Computed values

chalcopyrite ZnSiP2 (space group I-42d)
functional: DFT-HSE06
a-axis lattice constant: 5.397 Å
c-axis lattice parameter: 10.46 Å
measured: a = 5.399 Å (chalcopyrite, 298 K)

Rh$_{2}$Co$_{5}$ (space group R-3m), Ir$_{Co}$ center (site 1 of 3), 20% Ir
functional: DFT-PBEsol
a-axis lattice constant: 2.603 Å
c-axis lattice parameter: 43.34 Å
average nearest-neighbor distance at the 12-coordinate dopant site: 2.622 Å
volume change per atom: 4.598 %

Cu$_{3}$AsS$_{4}$ (space group P-43m), Ge$_{S}$ center, 1 in 16
functional: DFT-r2SCAN
a-axis lattice constant: 5.286 Å
average nearest-neighbor distance at the 4-coordinate dopant site: 2.461 Å
volume change per atom: 1.423 %

PuGa$_{6}$ (space group P4/nbm)
functional: DFT-PBEsol
remark: not the ground state
a-axis lattice constant: 5.839 Å
c-axis lattice parameter: 7.593 Å
measured: a = 5.942, c = 7.617 Å (Ga6Pu type)

Hf$_{2}$ZrAgN (space group P2/m)
functional: DFT-r2SCAN
a-axis lattice constant: 4.404 Å
cell parameter along the b axis: 4.405 Å
c-axis lattice parameter: 4.466 Å

Ti2Nb8Ge3Si3 (space group P1)
functional: DFT-r2SCAN
a-axis lattice constant: 5.043 Å
cell parameter along the b axis: 7.580 Å
c-axis lattice parameter: 7.583 Å

AgZn$_{2}$GaSe$_{4}$ (space group Pm), P$_{Se}$ center (next to 1 Ga and 3 Zn), 1 in 16
functional: DFT-r2SCAN
a-axis lattice constant: 6.734 Å
cell parameter along the b axis: 3.971 Å
c-axis lattice parameter: 7.083 Å
average nearest-neighbor distance at the 4-coordinate dopant site: 2.332 Å
volume change per atom: -1.256 %

Sr$_{3}$Si$_{5}$ (space group P31m), Ge$_{Si}$ center (8-fold site), 1 in 15
functional: DFT-r2SCAN
a-axis lattice constant: 7.199 Å
c-axis lattice parameter: 4.548 Å
average nearest-neighbor distance at the 2-coordinate dopant site: 2.441 Å
volume change per atom: 0.284 %

Lu$_{2}$TiO$_{5}$ (space group C2/c)
functional: DFT-r2SCAN
a-axis lattice constant: 11.42 Å
cell parameter along the b axis: 5.196 Å
c-axis lattice parameter: 7.389 Å

InSn$_{3}$ (space group I4/mmm), Ge$_{In}$ center, 1 in 8
functional: DFT-r2SCAN
a-axis lattice constant: 4.979 Å
c-axis lattice parameter: 8.664 Å
average nearest-neighbor distance at the 12-coordinate dopant site: 3.278 Å
volume change per atom: -0.609 %

B3Si (space group Imma), Cu substituting for B (site 1 of 4), 1 in 48
functional: DFT-r2SCAN
a-axis lattice constant: 8.309 Å
cell parameter along the b axis: 12.61 Å
c-axis lattice parameter: 6.278 Å
average nearest-neighbor distance at the 6-coordinate dopant site: 2.091 Å
volume change per atom: 0.919 %

perovskite LaNiO$_{3}$ (space group R-3c)
functional: DFT-r2SCAN
a-axis lattice constant: 5.465 Å
c-axis lattice parameter: 13.07 Å
D$_{calc}$: 7.240 g/cm^3
mean nearest-neighbor separation: 2.039 Å
average distance between Ni and its 6 nearest neighbours: 1.940 Å
measured: a = 5.451, c = 13.138 Å (300 K, powder XRD), density = 7.212 g/cm³ (perovskite, from unit-cell volume)